Simulation summary

Calculations on Al3RhRu2 in P4/mmm, no. 123 with r²SCAN yield a unit-cell edge length a of 2.978 Å and a lattice constant c of 8.949 Å.
With r2SCAN+D3(BJ), we obtain for a Te_W center in 2H-tungsten disulfide (sublattice concentration 1/8) a unit-cell edge length a of 3.237 Å, a lattice constant c of 12.31 Å, a mean distance between the dopant and its 6 nearest neighbours of 2.543 Å and a volumetric strain based on volume per atom of 3.557 %.
With r2SCAN+D3(BJ), we obtain for TaS2H in R3m a unit-cell edge length a of 3.324 Å and a lattice constant c of 18.83 Å.
Calculations on Cu3Fr3As2 in R-3m, no. 166 with r²SCAN yield a unit-cell edge length a of 6.473 Å and a lattice constant c of 21.27 Å.
With PBEsol, we obtain for ErNaCl4 in P2/c, no. 13 a unit-cell edge length a of 6.295 Å, a unit cell dimension b of 7.543 Å, a lattice constant c of 6.804 Å, a mass density of 3.416 g/cm³, an average nearest-neighbor distance of 2.599 Å and an angle between the a and c axes of the conventional cell of 92.61 degrees. In experiments on it, a = 6.322, b = 7.598, c = 6.742 Å (on the paper's own axes).
Calculations on Sn4NiPd in P4/mmm, no. 123 with r²SCAN yield a unit-cell edge length a of 4.480 Å, a lattice constant c of 6.429 Å, a mass density of 8.236 g/cm³, an average nearest-neighbor distance of 2.734 Å and an avg. distance from Ni to its 8 NNs of 2.722 Å.
With r²SCAN, we obtain for Mn substituting for Si (next to 3 Ge and 1 Sn) in Sn5Ge4Si3 in P3m1 (1 in 9) a unit-cell edge length a of 4.227 Å, a lattice constant c of 20.96 Å, a mean distance between the dopant and its 4 nearest neighbours of 2.617 Å and a volumetric strain based on volume per atom of 0.148 %.
With r²SCAN, we obtain for Hf substituting for Y (3-fold site) in Y5Ir2Ga in Fmmm (1 in 20) a unit-cell edge length a of 10.86 Å, a unit cell dimension b of 10.88 Å, a lattice constant c of 13.15 Å, a mean distance between the dopant and its 3 nearest neighbours of 2.696 Å and a volumetric strain based on volume per atom of -1.153 %.